{"compound": "tetragonal GaInPt", "space_group": "P4/nmm, No. 129", "method": "HSE", "calculated VBM–CBM gap [eV]": 0.00}
{"compound": "Mo5Ge3", "space_group": "I4/mcm", "system": "-1.5% uniaxial strain along [001]", "measured": "unstrained Mo5Ge3 (I4/mcm): band gap = 0 eV (metallic, no gap)", "method": "HSE", "calculated VBM–CBM gap [eV]": 0.00}
{"compound": "monoclinic Zn3Pb2Mg2S7", "space_group": "Cm, No. 8", "method": "GW (G0W0@r²SCAN)", "calculated VBM–CBM gap [eV]": 2.08}
{"compound": "rhombohedral In2MnBa2O6", "space_group": "R-3m, No. 166", "method": "r²SCAN+rVV10", "calculated VBM–CBM gap [eV]": 0.47}
{"compound": "cherepanovite (RhAs)", "measured": "band gap = 0 eV (B31, a metal, no gap)", "method": "GGA-PBEsol", "calculated VBM–CBM gap [eV]": 0.00}
{"compound": "trigonal Hg3Pb3S4Te2", "space_group": "P3m1, No. 156", "method": "B3PW91", "calculated VBM–CBM gap [eV]": 0.56}
{"compound": "monoclinic C14H8Se2", "space_group": "P2_1/c, No. 14", "method": "GW (G0W0@r²SCAN)", "calculated VBM–CBM gap [eV]": 4.17}
{"compound": "hexagonal RuNbSi", "space_group": "P-62m, No. 189", "system": "same cell size and shape as HfRuSi", "measured": "unstrained RuNbSi (TiFeSi type, oI36, Ima2): band gap = 0 eV (a metal, no gap)", "method": "mBEEF", "calculated VBM–CBM gap [eV]": 0.00}
{"compound": "trigonal Hg6S5Se", "space_group": "P31m, No. 157", "method": "B3PW91", "remark": "doubtful: the run may have ended in a false, metastable or unconverged electronic or spin state", "calculated VBM–CBM gap [eV]": 0.33}
{"compound": "tetragonal Ga4PAsSb2", "space_group": "I-42m, No. 121", "method": "evGW0@r²SCAN", "calculated VBM–CBM gap [eV]": 1.20}
{"compound": "trigonal ZnMnBa2O2SeS", "space_group": "P3m1, No. 156", "system": "FM ordering", "method": "evGW0@r²SCAN", "calculated VBM–CBM gap [eV]": 2.09}
{"compound": "monoclinic Sn2ZrS4Se2", "space_group": "C2/m, No. 12", "system": "(001)-plane biaxial strain: +3%, cell clamped out of plane", "method": "HSE06+D3", "calculated VBM–CBM gap [eV]": 1.11}
{"compound": "monoclinic Hg2PdK2Cl8", "space_group": "C2/m, No. 12", "system": "biaxial ε∥ = +1.5%, (100) plane", "method": "TASK", "calculated VBM–CBM gap [eV]": 2.30}
{"compound": "trigonal Cu2C2N2TeSe", "space_group": "P3m1, No. 156", "method": "SCAN0", "calculated VBM–CBM gap [eV]": 3.04}
{"compound": "monoclinic Cu2Ru2Co3", "space_group": "C2/m, No. 12", "system": "same cell size and shape as Co3Ni2Cu2", "method": "HSE", "calculated VBM–CBM gap [eV]": 0.00}
{"compound": "monoclinic CSe2", "space_group": "C2/c, No. 15", "method": "HSE06+D3(BJ)", "calculated VBM–CBM gap [eV]": 2.54}
{"compound": "Fe14AlPb", "space_group": "Cmmm", "system": "on the lattice of Fe14AlGe", "method": "HSE12", "calculated VBM–CBM gap [eV]": 0.00}
{"compound": "tetragonal Ce2AsCl2I", "space_group": "P4mm, No. 99", "system": "+1% uniaxial strain parallel to [001]", "method": "optB86b-vdW", "calculated VBM–CBM gap [eV]": 0.00}
{"compound": "tetragonal InSe", "space_group": "I4/mmm, No. 139", "system": "(001)-plane biaxial strain: +1%, cell clamped out of plane", "measured": "unstrained InSe (R3m): band gap = 1.35 eV (at an unstated temperature, from exciton peaks in transmission)", "method": "HSE", "remark": "doubtful", "calculated VBM–CBM gap [eV]": 0.26}
{"compound": "trigonal AlGa4BAs6", "space_group": "P3m1, No. 156", "system": "same cell size and shape as Ga4AlBP6", "method": "evGW@r²SCAN", "calculated VBM–CBM gap [eV]": 1.13}
{"compound": "W3TiS6Te2", "space_group": "Imm2", "method": "HSE06+D3(BJ)", "calculated VBM–CBM gap [eV]": 0.00}
{"compound": "tetragonal SnAu6Pd", "space_group": "I4/mmm, No. 139", "method": "r²SCAN", "calculated VBM–CBM gap [eV]": 0.00}
{"compound": "tetragonal In2CS", "space_group": "I-42d, No. 122", "method": "HSE", "calculated VBM–CBM gap [eV]": 1.55}
{"compound": "tetragonal Sr2CaPBi", "space_group": "P4/mmm, No. 123", "system": "external pressure of 3 GPa", "method": "HSEsol", "calculated VBM–CBM gap [eV]": 0.40}
{"compound": "NbNiMo4", "space_group": "Cmmm", "system": "on the lattice of NbWMo4", "method": "HSE", "calculated VBM–CBM gap [eV]": 0.00}
{"compound": "trigonal CrLiCs2Br6", "space_group": "P-3m1, No. 164", "system": "up-up-down spin configuration", "method": "GW (G0W0@r²SCAN)", "calculated VBM–CBM gap [eV]": 4.35}
{"compound": "orthorhombic CoAgRu", "space_group": "Pmm2, No. 25", "method": "r²SCAN", "calculated VBM–CBM gap [eV]": 0.00}
{"compound": "trigonal Ca2TeF2", "space_group": "P-3m1, No. 164", "system": "biaxial ε∥ = -1.5%, (11-20) plane", "method": "HSE", "calculated VBM–CBM gap [eV]": 2.45}
{"compound": "trigonal Zn2HgPbSe4", "space_group": "P3m1, No. 156", "method": "HSE", "calculated VBM–CBM gap [eV]": 1.51}
{"compound": "orthorhombic InAg2F5", "space_group": "Cmcm, No. 63", "system": "biaxial ε∥ = -1%, (010) plane", "method": "evGW0@r²SCAN", "calculated VBM–CBM gap [eV]": 4.15}
{"compound": "C14H16Ag2N6O8", "space_group": "P-1", "system": "at 4 GPa", "method": "B3LYP", "calculated VBM–CBM gap [eV]": 4.14}
{"compound": "tetragonal Al6Fe5Mn", "space_group": "P4/mmm, No. 123", "system": "+1.12% [110]/[001] shear strain", "method": "DFT-LDA", "calculated VBM–CBM gap [eV]": 0.00}